When chalcopyrite zinc germanium diphosphide (space group I-42d, no. 122) is calculated with r2SCANh, the calculated smallest direct gap is 2.08 eV, the bandgap calculated with spin–orbit coupling (SOC) is 1.91 eV, the crystal density is 4.18 g/cm³ and the energy relative to competing phases is -43 meV/atom. Experimentally, ZnGeP2 (I-42d) has a smallest direct gap of 2.34 eV (chalcopyrite, 298 K, at Gamma), a band gap of 2.05 eV (experimental pseudodirect gap quoted from Landolt-Börnstein) and a density of 4.17 g/cm³ (chalcopyrite). When NbEuLaSrO₆ (space group P-1, no. 2) is calculated with DFT (r2SCAN), the largest local moment is 6.63 μB, the μ_0M_s is 0.00 T and the energy of the lowest non-ferromagnetic order relative to the ferromagnetic state is -1 meV per magnetic atom. We ran DFT (r2SCAN) on pentatungsten trisilicide (space group I4/mcm, no. 140) and found that its width of the spectral range with hyperbolic behavior is 0.00 eV, its CIELAB chroma C*_ab is 5, its L* is 77.4, its redness (a*) is 4, its b* is 2 and its smallest principal value of ħω_p is 3.51 eV. We ran DD-r2SCANH with spin-orbit coupling on SnZnMgO₄ (space group P4₁22, no. 91) and found that its calculated bandgap energy is 5.30 eV. When CuPt-ordered Ga₂AsP(11-20) surface is calculated with r2SCAN+rVV10, the surface energy per unit area is 0.93 J m⁻². We ran strained cells' stresses (r2SCAN+rVV10) on bismuth oxysulphide (space group Pnnm, no. 58) and found that its AMSET input longitudinal modulus is 102 GPa. When PbTlSe₂ (space group Pmmn, no. 59) is calculated with hybrid DFT (HSE06), the calculated bandgap energy is 0.00 eV. When AsSe2 (space group P21) is calculated with G0W0 with spin-orbit coupling, the calculated bandgap energy is 1.53 eV. When FeLuC₂ (space group Amm2, no. 38) is calculated with DFT (r2SCAN), the intermediate-to-maximum principal plasma frequency ratio is 0.76, the solar absorption efficiency of a flat surface is 57 %, the T_vis (daylight, 200 nm thick film) is 0.00 %, the negative of the ratio of the real to the imaginary part of the permittivity at 555 nm is 0.00, the R at 555 nm is 41 % and the polarised reflectance contrast ΔR at 555 nm is 10 points. When Ti₃Cs₄S₁₄ (space group C2/c, no. 15) is calculated with r2SCAN+rVV10, the atomic volume is 26.8 Å³/atom. As measured, Ti3Cs4S14 (C2/c) has a volume of 26.74 Å³/atom (153 K, diffraction). When SnInSc (space group Cmcm, no. 63) is calculated with r2SCAN+rVV10, the compression modulus is 71 GPa. We ran DFT (r2SCAN) on Zr₄HfC₅ (space group I4/mmm, no. 139) and found that its G is 176 GPa and its E-modulus is 423 GPa. When the (3-2-12) surface of Zr6AlO (space group R-3) is calculated with DFT (r2SCAN), the vacuum work function is 3.47 eV. We ran DFT (r2SCAN) on V5Al2C3 (space group R-3m) and found that its crystal density is 5.09 g/cm³, its energy relative to competing phases is 3 meV/atom, its E_coh per atom is 5.93 eV/atom and its total density of states (TDOS) at E_F is 0.50 per eV per atom. When MgCuP₂O₇ (space group P2₁/c, no. 14) is calculated with r2SCAN+U, the compression modulus is 130 GPa. We ran r2SCAN+rVV10 on Laves phase Bi₂K(111) surface and found that its surface energy per unit area is 0.39 J m⁻². We ran DFT (r2SCAN) on Ga₅Ge (space group Cmmm, no. 65) and found that its net magnetic moment μ is 0.00 μB per atom. When Pd₃MnTi₄ (space group P4/mmm, no. 123) is calculated with DFT (r2SCAN), the ΔH_f is -0.46 eV/atom. We ran hybrid DFT (HSE06) on orthorhombic chromium(III) vanadate and found that its HSE06 BTE mean free path Λ_50 at 50% thermal conductivity accumulation at 300 K is 75.0 nm, its four-phonon scattering rate normalized to the total rate for heat-carrying phonons at 300 K (BTE at the HSE06 level) is 3.2 % and its proportion of κ_lat remaining with grain-boundary scattering in 50 nm grains at 300 K (HSE06 hybrid functional) is 42.2 %. We ran r2SCAN+rVV10 on the (110) surface of TaSb3O7 (space group P-1) and found that its surface energy per unit area is 0.45 J m⁻². When MgBiO₃ (space group P2₁/c, no. 14) is calculated with Meep, on r2SCAN with the gap of HSE06, the wire-grid polarisation extinction ratio for 193 nm light is 37.0 dB and the WGP transmission T (λ = 193 nm) is 26 %. When Fe₃B₄ (space group Immm, no. 71) is calculated with DFT (r2SCAN), the crystal density is 6.46 g/cm³, the energy relative to competing phases is 72 meV/atom, the E_coh per atom is 5.69 eV/atom and the total density of states (TDOS) at E_F is 0.26 per eV per atom. We ran full matrix elements in PBEsol, on HSE06's bands on AlGaCu₂O₄ (space group P-3m1, no. 164) and found that its hole mobility μ_h (full matrix elements) is 13 cm² V⁻¹ s⁻¹. When C15b Ni₅Hf is calculated with DFT (r2SCAN), the ΔH_f is -0.32 eV/atom. We ran r2SCAN+rVV10 on beta-dizirconium oxide phosphate and found that its compression modulus is 163 GPa. We ran DFT (r2SCAN) on GaCo₃Fe₂ (space group P-62m, no. 189) and found that its crystal density is 8.58 g/cm³, its energy relative to competing phases is 235 meV/atom, its E_coh per atom is 4.41 eV/atom and its total density of states (TDOS) at E_F is 0.61 per eV per atom. We ran DD-r2SCANH with spin-orbit coupling on SnCd₂SiAs₄ (space group I-4, no. 82) and found that its excess of the smallest direct bandgap over the fundamental bandgap at the DD-r2SCANH level is 0.00 eV. When orthorhombic zinc silicon nitride (space group Pna2₁, no. 33) is calculated with G₀W₀@r2SCAN, with spin-orbit coupling where it matters, at 300 K, the valence-band density of states mass from G₀W₀ is 3.17 m_0. We ran r2SCAN+rVV10 on cubic perovskite strontium titanium trioxide and found that its ΔH_f is -3.53 eV/atom. Experimentally, SrTiO3 (Pm-3m) has a formation enthalpy of -398.9 kcal/mol. We ran r2SCAN, Reuss's bound at 300 K on nickel orthogermanate (space group Fd-3m, no. 227) and found that its Reuss bulk modulus K_R at 300 K (r2SCAN) is 202.6 GPa. When it is measured, the bulk modulus is 203 GPa. We ran an independent-particle absorption spectrum (r2SCAN, shifted to HSE06's gap) on chalcopyrite CGSe and found that its zero-frequency birefringence at the independent-particle level is 0.010, its spread of the absorption onset energy E_onset between polarisations is 0.11 eV, its n(0) (IPA) is 2.86, its high-frequency dielectric constant ε_∞ in the independent-particle approximation is 8.16 and its calculated optical absorption edge minus bandgap is 0.09 eV. In the lab, it shows a size of the birefringence of 0.007 (ne > no), a refractive index of 2.97 (single crystal, at 810 nm, at 1.53 eV) and an electronic permittivity of 7.3 (298 K, from refractive index squared). When Nb₂Ge (space group Pnma, no. 62) is calculated with DFT (r2SCAN), the crystal density is 8.36 g/cm³, the energy relative to competing phases is -16 meV/atom, the E_coh per atom is 6.09 eV/atom and the total density of states (TDOS) at E_F is 0.37 per eV per atom.